According to GGA-PBE, Cu2InScO4 [P2/m] has a computed widest gap near the Fermi level of 1.462 eV and a computed gap between filled and empty levels of 1.462 eV. According to r²SCAN, TiV3O8 [Cmmm] has a lattice constant a of 6.419 Å, a lattice constant b of 6.452 Å and a lattice constant c of 5.735 Å. According to LDA, a N(O) center (next to 2 Al and 2 Y) in YAlO3 [R32] (N doping level: 16.7%) has a net spin moment of the cell of 1 μB and a largest spin moment on one atom of 0.245 μB. Experimentally, In0.5Al0.5P (alloy, F-43m) has a smallest direct gap of 2.69 eV (film, 5 K). At the HSE03 level, CuPt-ordered In0.5Al0.5P shows a computed band gap of 1.88 eV. According to GGA-PBE, a Vac(Ga)^× center in GaSb [P3m1] (calculated in a cell of 36 atoms) (remark: doubtful) has a net spin moment of the cell of 0.009 μB and a largest spin moment on one atom of 0.001 μB. According to GGA-PBE, O substituting for N (site 4 of 6) in In5AlN6 [P3m1] (1 in 24) (remark: doubtful) has a substitution energy of -2.48 eV. In the lab, undoped SiC (4H, P63mc) shows a band gap of 3.26 eV (300 K). According to r²SCAN, N substituting for C (site 1 of 2) in 4H-SiC [P63mc] (1 in 16) has a computed widest gap near the Fermi level of 2.119 eV and a computed gap between filled and empty levels of 0.000 eV. At the GGA-PBE level, a (101)-oriented slab of CuO (approximately 8 Å thick, with Se on the outermost O sites) shows a work function of 4.95 eV. At the GLLB-SC level, a two-dimensional crystal of 4H-PbI2 (number of layers: 2) shows an electron effective mass of 0.29 m_e. At the GGA-PBEsol level, hcp Re [P63/mmc] (remark: doubtful) shows a mean Fermi velocity of 5.146 10⁵ m/s. At the vdW-DF-C09 level, the (11-20) surface of ScAlN2 [P3m1] (10.0 Å film) (remark: doubtful: it includes the strain energy of another functional's geometry) shows a surface energy of 1.84 J/m2. As measured, bulk ZrGe (Pnma) has a band gap of 0 eV (metallic, no gap). At the GGA-PBE level, the (001) surface of ZrGe [Fm-3m] (21.6 Å film) shows a computed band gap of 0.00 eV.